r²SCAN gives trigonal NiZnP2 (P-3m1) a shear modulus μ of 40 GPa.

r²SCAN gives Sr2Ga2SiO7 (P21) a shear modulus μ of 48 GPa and an elastic modulus (E) of 124 GPa.

Measurements on Si2ON2 (Cmc21) find a shear modulus of 90.6 GPa (polycrystal, 100% dense, ultrasonic pulse-echo overlap and resonance) and a Young's modulus of 220 GPa (ceramic, hot-pressed). r2SCAN+rVV10 predicts that Si2ON2 (Cmc21) has a shear modulus μ of 101 GPa and an elastic modulus (E) of 239 GPa.

r²SCAN predicts that double perovskite Ba2ZnUO6 has a shear modulus μ of 50 GPa and an elastic modulus (E) of 133 GPa.

r²SCAN gives Ba4Mn6BiSbAs6 (Immm) a shear modulus μ of 29 GPa and an elastic modulus (E) of 72 GPa.

r²SCAN predicts that tetragonal V2Pd5Cu (P4/mmm) has a shear modulus μ of 77 GPa and an elastic modulus (E) of 203 GPa.

r2SCAN+rVV10 predicts that ZrOTe (P4/nmm) has a shear modulus μ of 38 GPa and an elastic modulus (E) of 92 GPa.

r2SCAN+rVV10 gives rhombohedral Cd2TeSe (R3m) a shear modulus μ of 14 GPa and an elastic modulus (E) of 38 GPa.